First-principles data

| Crystal | Symmetry | Case | observed | Theory | Remark | ω_max(Γ) [cm^-1] |
|---|---|---|---|---|---|---|
| VO2 | P42/mnm | on the lattice of SnO2 | unstrained VO2 (low-temperature phase, P21/c): highest zone-centre phonon 710 cm⁻¹ (infrared-active, E perpendicular to a_m, infrared spectroscopy) | DFT-PBEsol | without LO-TO splitting | 436 |
| Al2NP | P3m1 | at 20 GPa | - | PBE+D3(BJ) | without LO-TO splitting | 817 |
| tetragonal La2ReO5 | P4/n, #85 | - | - | r²SCAN+D3(BJ) | without LO-TO splitting | 764 |
| PbSnO2 | P4mm | +2% uniaxial strain along [001] | - | PBE+D3(BJ) | without LO-TO splitting | 430 |
| cobalt chloride | - | two-dimensional structure, ε = +1.5% along the shortest lattice translation, zero transverse strain | - | SevenNet-0 (machine-learned potential) | without LO-TO splitting | 227 |
| MnRuNiGe | F-43m | - | - | DFT-PBEsol | without LO-TO splitting | 245 |
| lonsdaleite silicon | - | - | highest zone-centre phonon 516 cm⁻¹ (4-layer polytype, powder, Raman at room temperature) | PET-OMat-S (machine-learned potential) | without LO-TO splitting | 507 |
| rhombohedral ordered Cd0.5Hg0.5S0.5Te0.5 | R3m, #160 | +1.5% biaxial strain parallel to (0001) | - | DFT-PBE | without LO-TO splitting | 240 |
| hexagonal TiSiC2 | P63mc, #186 | uniaxial [0001] strain of +1.5% | - | DFT-PBE | without LO-TO splitting | 765 |
| tetragonal ordered Ca2AlTa0.5Nb0.5O6 | I4/mmm, #139 | - | - | DFT-PBE | without LO-TO splitting | 985 |
| ideal beta-cristobalite silica | - | +1% biaxial strain parallel to (111) | unstrained SiO2 (P42/mnm): highest zone-centre phonon 966.2 cm⁻¹ (Raman) | Tersoff (force field) | without LO-TO splitting | 1228 |
| cubic Ba2TiSnO6 | Fm-3m, #225 | - | - | rigid-ion Morse (force field) | without LO-TO splitting | 797 |
| tetragonal Th3Ge2 | P4/mbm, #127 | -1.5% biaxial strain parallel to (001) | - | PET-OMat-S (machine-learned potential) | without LO-TO splitting | 180 |
| 1T-SnSe2 | P-3m1 | -1.2% biaxial strain in the (0001) plane | - | PBE+D3(BJ) | without LO-TO splitting | 248 |
| Sc4GaN5 | C2/m | - | - | PET-MAD-S 1.6+D3(BJ) (machine-learned potential) | without LO-TO splitting | 642 |
| tetragonal BiGaO3 | I4/mcm, #140 | - | - | MACE-MPA-0 (machine-learned potential) | without LO-TO splitting | 654 |
| cubic Fe3Sn | Fm-3m, #225 | - | - | DFT-PBEsol | without LO-TO splitting | 257 |
| monoclinic GaTaCl8 | P2, #3 | - | - | PET-OMat-S+D3(BJ) (machine-learned potential) | without LO-TO splitting | 414 |
| Lu2Si2O7 | Fd-3m | - | - | DFT-PBEsol | without LO-TO splitting | 787 |
| LiDy4FeCd2 | R-3m | - | - | SevenNet-l3i5 (machine-learned potential) | without LO-TO splitting | 265 |
| trigonal HgMg2STe2 | P3m1, #156 | - | - | DFT-PBE | without LO-TO splitting | 332 |
| trigonal Cu3Co2Ni | P-3m1, #164 | - | - | PET-OMat-S (machine-learned potential) | without LO-TO splitting | 267 |
| orthorhombic ordered Ga0.75Al0.25P | Amm2, #38 | ε_biax = +1.5% in the (001) plane, all other strains zero | - | DFT-PBEsol | without LO-TO splitting | 422 |
| NaCl-type strontium selenide | - | - | zone-centre TO phonon 141 cm⁻¹ | revPBE | without LO-TO splitting | 120 |
| hexagonal Ni6MoSi6 | P6/mmm, #191 | - | - | MACE-MPA-0 (machine-learned potential) | without LO-TO splitting | 447 |
| SrFe2ZrO6 | P4/mmm | - | - | rigid-ion Morse (force field) | without LO-TO splitting | 885 |
| Ge2CO2 | I-4m2 | -0.5% biaxial strain in the (001) plane | - | SevenNet-l3i5+D3(BJ) (machine-learned potential) | doubtful: it relaxed to a cell whose proportions differ from the given one's by over 8%; without LO-TO splitting | 697 |
| orthorhombic Cu2GeP2Cl2 | Fmm2, #42 | - | - | PET-OMat-S (machine-learned potential) | without LO-TO splitting | 428 |
| monoclinic NaLi2Bi3S6 | C2/m, #12 | ε_biax = +3% in the (010) plane, all other strains zero | - | DFT (r2SCAN) | without LO-TO splitting | 252 |
| monoclinic RuCo3Si8 | C2/m, #12 | - | - | GFN1-xTB (tight binding) | without LO-TO splitting | 415 |
| In5ScN6 | Pmm2 | - | - | DFT-PBE | without LO-TO splitting | 584 |
| Sn2CSi5 | Cmm2 | - | - | PET-OMat-S (machine-learned potential) | without LO-TO splitting | 565 |